{"compound": "YSc3In2N6", "space_group": "Amm2", "system": "-3.6% biaxial strain in the (001) plane", "method": "AM05", "remark": "doubtful", "m_e* [m_e]": 0.31}
{"compound": "Cd1 Pb4 S3 Se2", "space_group": "R3m", "method": "r2SCAN", "length of lattice vector a [angstrom]": 4.209, "length of lattice vector c [angstrom]": 51.59, "ρ [g/cm3]": 7.522, "average distance from each atom to its closest neighbor [angstrom]": 2.942}
{"compound": "Au1 Ni2 Zn1", "space_group": "P4/mmm", "system": "pressure: 7.5 GPa", "method": "HSE06", "remark": "doubtful: the cell isn't fully relaxed", "calculated band gap [eV]": 0.0}
{"compound": "Al8 As5 P1 Sb2", "space_group": "R3m", "method": "r2SCAN", "m_e* [m_e]": 0.35}
{"compound": "Ga4Al4P5As3", "space_group": "Pmm2", "system": "at 2 GPa", "method": "PBEsol+D3(BJ)", "mean atomic volume [Å³/atom]": 20}
{"compound": "B1 K3 Sb2", "space_group": "C2/c", "system": "same cell size and shape as K3BAs2", "method": "rSCAN", "hole conductivity effective mass (directional harmonic mean) [m_e]": 0.618}
{"compound": "Cd2 Ga1 Na1 O4", "space_group": "I-42m", "method": "HSE12", "mean atomic volume [Å³/atom]": 15}
{"compound": "As1 Na2 P1 Si1", "space_group": "Ima2", "method": "PBEsol+D3", "hole conductivity effective mass (directional harmonic mean) [m_e]": 1.067}
{"compound": "L12 Mn3Ge", "space_group": "Pm-3m", "system": "biaxial ε_∥ = -0.8%, (111) plane", "method": "PET-OMat-S (machine-learned potential)", "strain energy per atom [meV per atom]": 1.799, "mean in-plane stress σ_∥ (positive = tensile) [GPa]": -2.946}
{"compound": "vanadium(IV) selenide", "space_group": "P-3m1", "system": "spin-polarized, FM", "method": "HSE06+D3(BJ)", "largest on-site spin moment [μB]": 1.556}
{"compound": "Ac1 Li2 Na1 P2", "space_group": "P-3m1", "system": "-0.8% [0001] uniaxial strain", "method": "HSE12", "absorption edge at α = 10 μm⁻¹ [eV]": 2.316, "589 nm reflectivity [%]": 30.27, "refractive index n (λ = 589 nm)": 3.443, "Im(ñ) at 589 nm": 0.088, "refractive index n (λ = 193 nm)": 2.221, "Im(ñ) at 193 nm": 2.439}
{"compound": "manganese(II) niobate", "space_group": "P42/mnm", "method": "PBEsol", "largest on-site spin moment [μB]": 4.005}
{"compound": "BaZnO2", "space_group": "P4/nmm", "method": "LDA", "optical transition energy (median) [eV]": 7.524}
{"compound": "Cu1 Fe3 Ni1 Pt1", "space_group": "Pmm2", "system": "pressure: 2.5 GPa", "method": "r2SCAN", "DOS within ~0.2 eV of E_F [states/eV per atom]": 0.524, "spin polarization near the Fermi level [%]": -46.96, "largest on-site spin moment [μB]": 2.965}
{"compound": "Pd1 Pt1 Si4 V6", "space_group": "Pm", "system": "-1% [010] uniaxial strain", "method": "HSE06", "mean atomic volume [Å³/atom]": 13}
{"compound": "N2 Se2 Sr5", "space_group": "C2/m", "system": "pressure: 2 GPa", "method": "r2SCAN", "hole conductivity effective mass (directional harmonic mean) [m_e]": 1.404}
{"compound": "Al8 Hf1 Ti3", "space_group": "Cm", "method": "rMS-RPBEl", "DOS within ~0.4 eV of E_F [states/eV per atom]": 0.432}
{"compound": "Al1 C2 Ta5", "space_group": "P-6m2", "system": "same cell size and shape as Hf5AlC2", "method": "PBEsol", "calculated band gap [eV]": 0.0}
{"compound": "Au4Mg3", "space_group": "Immm", "method": "r2SCAN", "ρ [g/cm3]": 11.66, "average distance from each atom to its closest neighbor [angstrom]": 2.800, "length of lattice vector a [angstrom]": 3.395, "lattice constant b [angstrom]": 3.403, "length of lattice vector c [angstrom]": 21.22, "avg. NN distance at the Mg site (12 neighbors) [angstrom]": 2.967}
{"compound": "C30H12O4", "space_group": "P-1", "system": "pressure: 8 GPa", "method": "rVV10", "calculated band gap [eV]": 1.0, "measured": "C30H12O4 (P-1): optical gap = 2.2 eV (film, UV-vis absorption onset)"}
{"compound": "Pd1 Pt1 Si2", "space_group": "R3m", "method": "PET-OMat-S (machine-learned potential)", "lowest zone-center optical phonon frequency (negative if imaginary) [cm⁻¹]": 62.98}
{"compound": "Re1 Se4 Ti1", "space_group": "P2/m", "method": "rev-vdW-DF2", "mean atomic volume [Å³/atom]": 20}
{"compound": "N5 Ti3 V1 W1", "space_group": "R3m", "method": "MACE-MPA-0 (machine-learned potential)", "mean atomic volume [Å³/atom]": 9}
{"compound": "diindium monoxide", "space_group": "Fd-3m", "method": "DD-r2SCANH", "calculated E_g (direct) [eV]": 2.153}